C₇H₃ClN₄ [#14] by HSE06 hybrid DFT => calculated min. direct gap 2.72 eV, calculated SOC-corrected band gap 2.72 eV
ZnSnF₄ [#2] by HSE06 hybrid DFT => calculated min. direct gap 4.27 eV, calculated SOC-corrected band gap 4.25 eV, calculated minimum direct band gap with spin-orbit coupling 4.25 eV
Zn₄As₂Se [#63] by HSE06 hybrid DFT => calculated min. direct gap 1.15 eV, calculated SOC-corrected band gap 1.09 eV
C₁₂H₁₆Cu₂N₈ [#43] by HSE06 hybrid DFT => calculated min. direct gap 4.33 eV, calculated SOC-corrected band gap 4.25 eV
MgGa₂GeN₄ [#121] by HSE06 hybrid DFT => calculated min. direct gap 3.43 eV, calculated SOC-corrected band gap 3.43 eV
K₂CuF₄ (potassium tetrafluorocuprate(II)) [#139] by HSE06 hybrid DFT => calculated min. direct gap 3.79 eV
PdZrF6 [R-3] by HSE06 hybrid DFT => calculated min. direct gap 4.40 eV
LiBiF₆ (lithium hexafluorobismuthate) [#148] by HSE06 hybrid DFT => calculated min. direct gap 5.22 eV, calculated SOC-corrected band gap 5.20 eV, calculated minimum direct band gap with spin-orbit coupling 5.25 eV
NaMnF4 [P21/c] by HSE06 hybrid DFT => calculated min. direct gap 3.94 eV
PtGeSe [#14] by HSE06 hybrid DFT => calculated min. direct gap 0.92 eV, calculated SOC-corrected band gap 0.34 eV, calculated minimum direct band gap with spin-orbit coupling 0.91 eV
NaTiF₅ [#15] by HSE06 hybrid DFT => calculated min. direct gap 6.32 eV, calculated SOC-corrected band gap 6.31 eV
NaCoAsCl6 [P312] by r2SCAN+U => calculated min. direct gap 2.81 eV
C₁₃H₁₆N₄O₇ [#2] by r2SCAN+rVV10 => calculated min. direct gap 3.40 eV
orthorhombic tin selenide [#62] by HSE06 hybrid DFT => calculated min. direct gap 1.30 eV, calculated SOC-corrected band gap 1.01 eV, calculated minimum direct band gap with spin-orbit coupling 1.27 eV; vs experiment: smallest direct gap 1.07 eV (orthorhombic (GeS-type, Pnma), single crystal, 20 K, photoreflectance), band gap 0.9 eV (Pnma, indirect)
FrLiNd₂O₄ [#63] by HSE06 hybrid DFT (remark: 4f levels left out) => calculated min. direct gap 4.55 eV, calculated SOC-corrected band gap 4.48 eV, calculated minimum direct band gap with spin-orbit coupling 4.54 eV
C7H15B10N [P-1] by HSE06 hybrid DFT => calculated min. direct gap 5.32 eV, calculated SOC-corrected band gap 5.29 eV
KHgCl₃ [#12] by HSE06 hybrid DFT => calculated min. direct gap 3.96 eV, calculated SOC-corrected band gap 3.94 eV, calculated minimum direct band gap with spin-orbit coupling 3.94 eV
GdAlCO [#166] by HSE06 hybrid DFT => calculated min. direct gap 0.80 eV
BiCmO₂Cl₂ [#99] by HSE06 hybrid DFT => calculated min. direct gap 3.89 eV, calculated SOC-corrected band gap 2.85 eV
Li2NbO3 [C2/m] by HSE06 hybrid DFT => calculated min. direct gap 2.12 eV, calculated SOC-corrected band gap 1.64 eV
KFe(SO₅)(SO₄) [#11] by HSE06 hybrid DFT => calculated min. direct gap 2.77 eV
Pm2GeI2 [P-3m1] by HSE06 hybrid DFT (remark: 4f levels left out) => calculated min. direct gap 0.72 eV
Li₂CaZrCl₈ [#2] by HSE06 hybrid DFT => calculated min. direct gap 4.52 eV, calculated SOC-corrected band gap 4.39 eV
GeCl₂ (germanium dichloride) [#15] by HSE06 hybrid DFT => calculated min. direct gap 2.96 eV, calculated SOC-corrected band gap 2.95 eV